[r2SCAN+rVV10] AgAlGeSe₄ (space group I4̄) (remark: without LO-TO splitting): top optical phonon = 365 cm⁻¹
[r2SCAN meta-GGA] Ca₃O₄Zn (space group Cmmm) (remark: has imaginary modes; without LO-TO splitting): top optical phonon = 527 cm⁻¹
[r2SCAN meta-GGA] Al₃NO₃ (space group Pnma) (remark: without LO-TO splitting): top optical phonon = 926 cm⁻¹
[r2SCAN+rVV10] GeIn₄Sb₂Te (space group I4̄2m) (remark: without LO-TO splitting): top optical phonon = 232 cm⁻¹
[r2SCAN meta-GGA] AuNa₅O₄ (space group C2/m) (remark: without LO-TO splitting): top optical phonon = 556 cm⁻¹
[r2SCAN+U] BaMoO₆V (space group C2) (remark: has imaginary modes; without LO-TO splitting): top optical phonon = 769 cm⁻¹
[r2SCAN+U] BiCrMg₂O₆ (space group Cmcm) (remark: has imaginary modes; without LO-TO splitting): top optical phonon = 942 cm⁻¹
[r2SCAN meta-GGA] Sr2YSbO6 (space group Fm-3m) (remark: has imaginary modes; without LO-TO splitting): top optical phonon = 819 cm⁻¹
[r2SCAN meta-GGA] Cs₂V₂O₆·H₂O (space group Pbcm) (remark: without LO-TO splitting): top optical phonon = 3529 cm⁻¹
[r2SCAN+U] Co₄O₉Ta₂ (space group P3̄c1) (remark: without LO-TO splitting): top optical phonon = 798 cm⁻¹ [lab value: highest zone-centre phonon = 799 cm⁻¹ (polycrystal, 295 K, Raman)]
[r2SCAN meta-GGA] SSc₂Se₂ (space group C2/m) (remark: without LO-TO splitting): top optical phonon = 322 cm⁻¹
[r2SCAN+U] MnO₄Sb (space group Cmmm) (remark: without LO-TO splitting): top optical phonon = 751 cm⁻¹
[r2SCAN meta-GGA] Nb3Bi (space group Pm-3n) (remark: without LO-TO splitting): top optical phonon = 216 cm⁻¹
[r2SCAN meta-GGA] KO₈PrSe₂ (space group P2₁/c) (remark: without LO-TO splitting): top optical phonon = 974 cm⁻¹
[r2SCAN meta-GGA] AlCs₂O₁₀P₃ (space group P2₁/c) (remark: without LO-TO splitting): top optical phonon = 1285 cm⁻¹
[r2SCAN+rVV10] ilmenite-type O₃SbTl (remark: without LO-TO splitting): top optical phonon = 658 cm⁻¹
[r2SCAN+rVV10] Rb3Fe2S4 (space group Pnma) (remark: without LO-TO splitting): top optical phonon = 375 cm⁻¹
[r2SCAN meta-GGA] C₃Hf₂Zr (space group P3̄m1) (remark: without LO-TO splitting): top optical phonon = 669 cm⁻¹
[r2SCAN meta-GGA] O₅SSn (space group C2/c) (remark: without LO-TO splitting): top optical phonon = 1155 cm⁻¹
[r2SCAN+U] Ag3CrF7 (space group Cm) (remark: without LO-TO splitting): top optical phonon = 510 cm⁻¹
[r2SCAN+U] Cl₄CrNa₂ (space group P2₁/c) (remark: without LO-TO splitting): top optical phonon = 325 cm⁻¹
[r2SCAN meta-GGA] IrMg₄PdSi₂ (space group P6̄m2) (remark: without LO-TO splitting): top optical phonon = 350 cm⁻¹
[r2SCAN meta-GGA] B₂BiO₆Y (space group R3̄) (remark: without LO-TO splitting): top optical phonon = 1239 cm⁻¹
[r2SCAN meta-GGA] Bi₄CaO₉ (space group P2/c) (remark: without LO-TO splitting): top optical phonon = 625 cm⁻¹
[r2SCAN meta-GGA] Ba₄HfO₁₂Ru₃ (space group R3̄m) (remark: without LO-TO splitting): top optical phonon = 810 cm⁻¹
[r2SCAN+rVV10] Cl₄Cs₂I₂Pd (space group I4/mmm) (remark: without LO-TO splitting): top optical phonon = 335 cm⁻¹
[r2SCAN+U] BaNiO₈Se₂ (space group R3̄) (remark: without LO-TO splitting): top optical phonon = 886 cm⁻¹
[r2SCAN meta-GGA] Mg2Si (space group Fm-3m) (remark: without LO-TO splitting): top optical phonon = 284 cm⁻¹ [lab value: highest zone-centre phonon = 267 cm⁻¹ (at 300 K)]
[r2SCAN meta-GGA] Na2ZnGe2S6 (space group Cc) (remark: without LO-TO splitting): top optical phonon = 438 cm⁻¹
[r2SCAN meta-GGA] CaTaAsO6 (space group P-31c) (remark: without LO-TO splitting): top optical phonon = 765 cm⁻¹
[r2SCAN+rVV10] GaSe₂ (space group P1̄) (remark: without LO-TO splitting): top optical phonon = 316 cm⁻¹
[r2SCAN meta-GGA] Zr2Ni2AlSb (space group I-42d) (remark: without LO-TO splitting): top optical phonon = 329 cm⁻¹